## ordered InAs0.4Sb0.6 in #166
DFT (PBEsol) results
lattice constant a: 4.093 Å
lattice constant c: 52.69 Å
density: 7.098 g/cm³
mean distance to the nearest neighbour: 2.899 Å

## Sn3Ge3Se2Te4 in Cm
r2SCAN+rVV10 results
remark: doubtful: the cell's symmetry or starting geometry may have kept it from a lower structure
lattice constant a: 22.93 Å
lattice constant b: 4.229 Å
lattice constant c: 7.350 Å
mean distance to the nearest neighbour: 2.787 Å
β of the conventional cell: 108.3 °
shortest distance from Ge to its first shell of neighbours: 2.648 Å

## Al2As2InSb in #156
DFT (r2SCAN) results
lattice constant a: 4.234 Å
lattice constant c: 10.36 Å
density: 4.548 g/cm³
mean distance to the nearest neighbour: 2.512 Å

## ClLaO3Se in #11
DFT (r2SCAN) results
lattice constant a: 5.707 Å
lattice constant b: 7.354 Å
lattice constant c: 6.767 Å
density: 3.532 g/cm³
mean distance to the nearest neighbour: 1.996 Å
β of the conventional cell: 93.98 °

## BaO3 in Aea2
hybrid DFT (HSE06) results
remark: doubtful: two programs disagree under PBEsol
lattice constant a: 6.022 Å

## BeCuGaSe3 (beryllium copper gallium selenide) in #8
DFT (r2SCAN) results
lattice constant a: 12.74 Å
lattice constant b: 3.842 Å
lattice constant c: 5.483 Å
density: 5.194 g/cm³
mean distance to the nearest neighbour: 2.287 Å
β of the conventional cell: 115.4 °

## Pt4NiPd3Si4 (platinum nickel palladium silicide) in #121
DFT (PBEsol) results
lattice constant a: 5.201 Å
lattice constant c: 12.34 Å
density: 12.64 g/cm³
mean distance to the nearest neighbour: 2.347 Å

## tantalum(III) nitride (TaN) in #189, ε_biax = -1.6% in the (0001) plane
DFT (r2SCAN) results
lattice constant a: 5.118 Å
lattice constant c: 2.932 Å
density: 14.60 g/cm³
mean distance to the nearest neighbour: 2.063 Å
shortest distance from Ta to its first shell of neighbours: 2.019 Å
longest distance from Ta to its first shell of neighbours: 2.150 Å
experiment: unstrained TaN (hexagonal, P-62m): density 14.1 g/cm³ (directly measured, not X-ray density); unstrained TaN (ε, hexagonal, P-62m): a = 5.191, c = 2.906 Å

## ordered Cd0.5Hg0.25Zn0.25S in #156
hybrid DFT (HSE06) results
lattice constant a: 4.081 Å
lattice constant c: 13.41 Å
density: 5.314 g/cm³
mean distance to the nearest neighbour: 2.475 Å

## RbKO2 in C2/c, +2.25% uniaxial strain along [001]
hybrid DFT (HSE06) results
lattice constant a: 6.897 Å
lattice constant b: 7.132 Å
lattice constant c: 6.839 Å
density: 3.098 g/cm³
mean distance to the nearest neighbour: 2.109 Å
shortest distance from K to its first shell of neighbours: 2.695 Å

## SrPdPt2O6 (strontium palladium platinum oxide) in #65
DFT (r2SCAN) results
lattice constant a: 7.347 Å
lattice constant b: 10.41 Å
lattice constant c: 3.219 Å
density: 9.176 g/cm³
mean distance to the nearest neighbour: 2.056 Å

## HfO2 in P42/nmc, -1.2% biaxial strain in the (001) plane
DFT (r2SCAN) results
lattice constant a: 3.518 Å
lattice constant c: 5.202 Å
density: 10.86 g/cm³
mean distance to the nearest neighbour: 2.038 Å
shortest distance from O to its first shell of neighbours: 2.038 Å
longest distance from O to its first shell of neighbours: 2.038 Å
experiment: unstrained HfO2 (phase not stated): density 10.2 g/cm³

## NbCoSi (niobium cobalt silicide) in #216
DFT (r2SCAN) results
lattice constant a: 5.595 Å
density: 6.822 g/cm³
mean distance to the nearest neighbour: 2.423 Å

## LiSrAs in P63/mmc
hybrid DFT (HSE06) results
lattice constant a: 4.478 Å
lattice constant c: 8.184 Å
density: 3.960 g/cm³
mean distance to the nearest neighbour: 2.823 Å

## B2NP in I-42d, at 1.5 GPa
DFT (r2SCAN) results
lattice constant a: 4.107 Å
lattice constant c: 8.106 Å
density: 3.236 g/cm³
mean distance to the nearest neighbour: 1.711 Å
shortest distance from B to its first shell of neighbours: 1.640 Å
longest distance from B to its first shell of neighbours: 1.640 Å

## ordered Rb0.5K0.5CdP in #164
DFT (r2SCAN) results
lattice constant a: 4.409 Å
lattice constant c: 10.30 Å
density: 3.937 g/cm³
mean distance to the nearest neighbour: 2.903 Å

## half-Heusler GePtTi in #216
DFT (r2SCAN) results
lattice constant a: 5.947 Å
density: 9.965 g/cm³
mean distance to the nearest neighbour: 2.575 Å
shortest distance from Ge to its first shell of neighbours: 2.575 Å
longest distance from Ge to its first shell of neighbours: 2.575 Å
experiment: a = 5.935 Å (powder, diffraction)

## intermetallic CaTiNbIr2 in #119
DFT (r2SCAN) results
lattice constant a: 4.361 Å
lattice constant c: 10.53 Å
density: 9.377 g/cm³
mean distance to the nearest neighbour: 2.719 Å

## intermetallic IrPdCuGa in #216
DFT (r2SCAN) results
lattice constant a: 5.994 Å
density: 13.32 g/cm³
mean distance to the nearest neighbour: 2.595 Å
shortest distance from Ga to its first shell of neighbours: 2.595 Å
longest distance from Ga to its first shell of neighbours: 2.595 Å

## NiRhF6 (nickel rhodium fluoride) in #148, ε_biax = -2.4% in the (0001) plane
DFT (r2SCAN) results
lattice constant a: 4.798 Å
lattice constant c: 13.73 Å
density: 5.016 g/cm³
mean distance to the nearest neighbour: 1.930 Å
shortest distance from F to its first shell of neighbours: 1.926 Å
longest distance from F to its first shell of neighbours: 1.960 Å

## C4HfSiTi2 in #156, ε_biax = +0.8% in the (0001) plane
DFT (r2SCAN) results
lattice constant a: 3.395 Å
lattice constant c: 10.51 Å
density: 5.545 g/cm³
mean distance to the nearest neighbour: 1.989 Å
shortest distance from Si to its first shell of neighbours: 1.847 Å
longest distance from Si to its first shell of neighbours: 2.025 Å

## S2Te2WZr in #156, at 4 GPa
r2SCAN+rVV10 results
lattice constant a: 3.472 Å
lattice constant c: 12.67 Å
density: 7.459 g/cm³
mean distance to the nearest neighbour: 2.580 Å
shortest distance from S to its first shell of neighbours: 2.450 Å
longest distance from S to its first shell of neighbours: 2.488 Å

## BrCsHgI2 in #11
DFT (r2SCAN) results
lattice constant a: 8.302 Å
lattice constant b: 6.912 Å
lattice constant c: 8.552 Å
density: 4.708 g/cm³
mean distance to the nearest neighbour: 2.878 Å
β of the conventional cell: 106.5 °

## SrCu3O4 (strontium copper oxide) in #65
DFT (r2SCAN) results
lattice constant a: 5.470 Å
lattice constant b: 10.92 Å
lattice constant c: 3.559 Å
density: 5.350 g/cm³
mean distance to the nearest neighbour: 2.013 Å
shortest distance from Sr to its first shell of neighbours: 2.639 Å

## P2S in #11
r2SCAN+D3(BJ) results
lattice constant a: 5.254 Å
lattice constant b: 3.249 Å
lattice constant c: 7.227 Å
density: 2.666 g/cm³
mean distance to the nearest neighbour: 2.189 Å
mean distance from S to its 2 nearest neighbours: 2.172 Å

## alpha-beryllium monoxide
DFT (r2SCAN) results
lattice constant a: 2.694 Å
lattice constant c: 4.376 Å
density: 3.019 g/cm³
mean distance to the nearest neighbour: 1.645 Å
mean distance from O to its 4 nearest neighbours: 1.647 Å
experiment: a = 2.7 Å (hP4), density 3.03 g/cm³ (alpha, 300 K)

## AgGaCl4 in I-4
hybrid DFT (HSE06) results
remark: doubtful: two programs disagree under PBEsol
lattice constant a: 6.082 Å

## silicon(IV) fluoride (SiF4) in #217, at 6 GPa
r2SCAN+D3(BJ) results
lattice constant a: 4.894 Å
density: 2.949 g/cm³
mean distance to the nearest neighbour: 1.555 Å
experiment: SiF4 (phase not stated) at ambient pressure: density 2.133 g/cm³ (90 K)

## intermetallic NbRuIrCo in #47
DFT (r2SCAN) results
lattice constant a: 3.763 Å
lattice constant b: 3.792 Å
lattice constant c: 3.855 Å
density: 13.44 g/cm³
mean distance to the nearest neighbour: 2.671 Å

## Ge3S2Se4 in #164
r2SCAN+rVV10 results
lattice constant a: 3.534 Å
lattice constant c: 18.23 Å
density: 5.034 g/cm³
mean distance to the nearest neighbour: 2.507 Å

## ordered In0.25Ga0.25Al0.5P in #111
DFT (r2SCAN) results
lattice constant a: 5.584 Å
lattice constant c: 5.559 Å
density: 3.472 g/cm³
mean distance to the nearest neighbour: 2.399 Å

## SnGe5 (tin germanide) in #156
DFT (r2SCAN) results
lattice constant a: 4.126 Å
lattice constant c: 10.12 Å
density: 5.366 g/cm³
mean distance to the nearest neighbour: 2.486 Å
shortest distance from Sn to its first shell of neighbours: 2.578 Å
longest distance from Sn to its first shell of neighbours: 2.650 Å